Ta$_{2}$MoSi$_{6}$ (I4/mmm) by DFT (LDA) -> V/N 14 Å³ per atom
Ni$_{6}$BSi$_{2}$ (P$\bar{6}$2m), +2.25% shear, axes [1$\bar{1}$00] and [11$\bar{2}$0] by AM05 -> mean density of states in a window of roughly ±0.2 eV centred on E$_{F}$ 0.445 states/eV per atom
WMo$_{3}$ (P4/mmm), (001) biaxial strain, ε = +1.5% by MACE-MPA-0 (machine-learned potential) -> E(ε) − E(0) 12.49 meV atom⁻¹, direction-averaged in-plane stress σ$_{ip}$ (positive for tension) 8.236 GPa
MgZnO$_{2}$ (Cmmm), (001) biaxial strain, ε$_{∥}$ = +1.6%, ε$_{⊥}$ = 0 by rigid-ion Morse (force field) -> E(ε) − E(0) 4.430 meV atom⁻¹, direction-averaged in-plane stress σ$_{ip}$ (positive for tension) 3.475 GPa
HfNbGa$_{4}$ (Pmmm) by DFT-PBE -> V/N 17 Å³ per atom
W$_{3}$Mo (P2/m), (100) biaxial strain, ε = -1.6% by PET-OMAD-S (machine-learned potential) -> V/N 15 Å³ per atom
TiRuO$_{3}$ (R3c), (0001) biaxial strain, ε = -1% by DFT-PBEsol -> V/N 10 Å³ per atom
GaBBi$_{2}$ (P$\bar{4}$m2), pressurized to 4 GPa by DFT-r2SCAN -> mean density of states in a window of roughly ±0.2 eV centred on E$_{F}$ 0.083 states/eV per atom
HfPtS$_{2}$Se$_{2}$ (P2/m) by PBE+D3(BJ) -> calculated minimum direct band gap 0.659 eV
kesterite Ag2GeS4Zn (I-4, #82) by DFT-PBEsol -> unit-cell parameter a 5.642 Å, lattice constant c 10.51 Å, mass per unit volume 4.784 g/cm^3, average nearest-neighbor distance 2.321 Å [experimental value: Ag2GeS4Zn (tetragonal): density 4.6799 g/cm³ (calculated from X-ray cell)]
h-BN (P6$_{3}$/mmc), (0001) biaxial strain, ε = -3% by DFT (LDA) -> V/N 8 Å³ per atom [experimental value: unstrained BN (P63/mmc): volume 9.04 Å³/atom (diffraction)]
Pb$_{2}$SeTe (P3m1) by DFT-PBEsol -> V/N 39 Å³ per atom